{"compound": "C2Ge2PbSi3", "space_group": "Pm, monoclinic", "method": "PW91", "remark": "doubtful: it includes the strain energy of another functional's geometry", "ΔHf [eV/atom]": 0.38}
{"compound": "AsNaSr", "space_group": "P-62m, hexagonal", "system": "(10-10) slab, film 20.2 angstroms in thickness", "method": "PW91", "theoretical minimum direct band gap [eV]": 0.530}
{"compound": "As2LaO8Sc", "space_group": "I-4m2, tetragonal", "method": "DFT-PBE", "electron effective mass [m_e]": 0.56}
{"compound": "BaSe2", "space_group": "C2/c", "system": "(010) surface, 12.0 Å film", "method": "DFT-r2SCAN", "theoretical minimum direct band gap [eV]": 0.985}
{"compound": "Al2As3Ga4P3", "space_group": "Cm, monoclinic", "method": "DFT (LDA)", "ΔHf [eV/atom]": -0.43}
{"compound": "AgLi2Pd", "space_group": "Fm-3m, cubic", "system": "(110) slab, film 8.4 angstroms in thickness", "method": "PW91", "remark": "doubtful", "mean density of states in a window of roughly ±0.2 eV centred on EF [states/eV per atom]": 0.207}
{"compound": "PdCuSi4", "space_group": "R-3m", "method": "optB86b-vdW", "remark": "doubtful: it includes the strain energy of another functional's geometry", "ΔHf [eV/atom]": 0.01}
{"compound": "WS2", "system": "neutral S-on-W antisite in a sheet, 36-atom cell", "method": "HSEsol", "VBM depth below vacuum [eV]": 5.63}
{"compound": "AlN", "space_group": "F-43m", "system": "(110) surface, 4.7 Å film", "method": "DFT-PBE", "VBM depth below vacuum [eV]": 5.16, "measured": "AlN (P63mc): ionisation energy = 9.5 eV (air-exposed epitaxial film, unchanged after sputter and anneal, synchrotron ARUPS)"}
{"compound": "Al4O8Si", "space_group": "C2/m, monoclinic", "system": "(001) slab, film 14.8 angstroms in thickness", "method": "RPBE", "CBM depth below vacuum [eV]": 3.73}
{"compound": "C5Ta4Zr", "space_group": "Immm, orthorhombic", "method": "DFT-PBE", "lattice parameter a [angstrom]": 3.193, "lattice parameter b [angstrom]": 4.524, "cell length c [angstrom]": 15.98, "theoretical density [g/cm³]": 12.59, "⟨dNN⟩ [angstrom]": 2.242, "minimum nearest-neighbour distance [angstrom]": 2.233}
{"compound": "CsFeS2", "space_group": "Imm2, orthorhombic", "method": "r2SCAN+rVV10", "maximum site-projected spin moment [Bohr magnetons]": 3.268}
{"compound": "cobalt monoaluminide", "space_group": "P213, cubic", "system": "Co_Al^{0} center, periodic cell with 32 atoms", "method": "DFT-PBE", "mean outward relaxation of the nearest neighbours around the defect [angstrom]": -0.031, "maximum atomic displacement in the host lattice [angstrom]": 0.079}
{"compound": "Mo3Si8W", "space_group": "Immm, orthorhombic", "system": "(010) slab, film 7.8 angstroms in thickness", "method": "DFT-PBEsol", "vacuum work function [eV]": 4.50}
{"compound": "Li3PSSe3", "space_group": "Cm, monoclinic", "method": "DFT-PBE", "mh* (harmonic average over directions) [m_e]": 1.114, "enthalpy of mixing ΔH_mix from the I-42m end members Li3PS4 and Li3PSe4 [meV per atom]": 1.603}
{"compound": "AsIn3Sb2", "space_group": "I-4m2, tetragonal", "system": "(100) slab, film 4.5 angstroms in thickness", "method": "LAK", "VBM depth below vacuum [eV]": 4.90}
{"compound": "CoPd", "space_group": "P-6m2, hexagonal", "system": "(11-20) slab, film 6.6 angstroms in thickness", "method": "DFT-PBE", "magnetization M [μB/atom]": 1.11}
{"compound": "Cu2O2Sr", "space_group": "I41/amd, tetragonal", "method": "DFT-r2SCAN", "volume per atom [Å^3/atom]": 14.7}
{"compound": "Pb", "space_group": "Fm-3m", "method": "DFT-PBEsol", "volume per atom [Å^3/atom]": 29.8, "measured": "volume = 30.32 Å³/atom (diffraction)"}
{"compound": "titanium", "space_group": "Fm-3m, cubic", "system": "(110) slab, film 18.6 angstroms in thickness", "method": "MEAM (force field)", "surface energy per unit area [J m⁻²]": 2.27, "measured": "Ti (phase not stated): mean surface energy = 1.7 J/m² (high temperature, printed temperature unit doubtful)"}
{"compound": "Hf3N8Si3", "space_group": "R3, rhombohedral", "method": "DFT-PBE", "lattice parameter a [angstrom]": 9.250, "cell length c [angstrom]": 6.713}
{"compound": "NbRu6TaTi4", "space_group": "I4mm, tetragonal", "system": "Ta_Ti^{0} center (site 3 of 4), periodic cell with 24 atoms", "method": "DFT-PBE", "mean outward relaxation of the nearest neighbours around the defect [angstrom]": 0.015, "maximum atomic displacement in the host lattice [angstrom]": 0.016}
{"compound": "CGa2O", "space_group": "P3m1, trigonal", "method": "SevenNet-l3i5 (machine-learned potential)", "bulk elastic modulus [GPa]": 134}
{"compound": "3R-MoSe2", "space_group": "R3m", "system": "sheet, 4 layers", "method": "DFT (LDA)", "remark": "doubtful", "CBM depth below vacuum [eV]": 4.46}